DFT results

Task: estimate the AM05 result for Ag2Cu2Rh (space group C2/m).
Answer: DOS within ~0.4 eV of EF 0.645 states/eV per atom and energy of mixing ΔE_mix (reference states: RhCu4 and RhAg4, both in space group I4/m) 69.32 meV/atom

Q: What does HSE06+D3(BJ) give for CdCl2 (cadmium dichloride) (space group P3m1)?
A: The calculated band gap is 5.00 eV.
Experimentally, CdCl2 (R-3m) has a band gap of 6.4 eV (single crystal, near-normal-incidence reflectance).